Q: What does r²SCAN give for SmCdSn (I4/mmm, #139)?
A: The volume is 26 Å³ per atom.

Task: estimate the r2SCAN+rVV10 result for PbV2O6 (C2/m).
Answer: volume 14 Å³ per atom

Q: What does r²SCAN give for diamond cubic Si?
A: The volume is 20 Å³ per atom.
Experimentally, Si (Fd-3m) has a volume of 20.02 Å³/atom (298 K, diffraction).

Task: estimate the r²SCAN result for KBi2F7 (R-3m, #166).
Answer: volume 17 Å³ per atom

Task: estimate the PBE result for CsAu3 (P-62m, #189).
Answer: volume 33 Å³ per atom

Task: estimate the r²SCAN result for ZrPtAu (Cmcm).
Answer: volume 18 Å³ per atom

Q: What does r²SCAN give for La2PO2 (P-1, #2)?
A: The volume is 22 Å³ per atom.

Q: What does r2SCAN+rVV10 give for Tl2B3N3S (P321)?
A: The volume is 18 Å³ per atom.

Q: What does r2SCAN+rVV10 give for TiNF (P4/nmm)?
A: The volume is 11 Å³ per atom.

Task: estimate the r²SCAN result for Ca2MgH6 (I4/mmm, #139).
Answer: volume 11 Å³ per atom

Task: estimate the PBE result for γ-VH2 (Fm-3m, #225).
Answer: volume 6 Å³ per atom
When VH2 (Fm-3m) is measured, the volume is 6.49 Å³/atom (diffraction).

Q: What does r2SCAN+rVV10 give for AuBO3 (R-3, #148)?
A: The volume is 14 Å³ per atom.

Q: What does r²SCAN give for Re2Os2Ir (R-3m)?
A: The volume is 14 Å³ per atom.

Task: estimate the r²SCAN result for Pr2YPt2 (C2/m, #12).
Answer: volume 27 Å³ per atom

Task: estimate the r2SCAN+rVV10 result for Na2Si4O9 (C2, #5).
Answer: volume 14 Å³ per atom

Q: What does r²SCAN give for La2Ir2Ga (Cmce, #64)?
A: The volume is 22 Å³ per atom.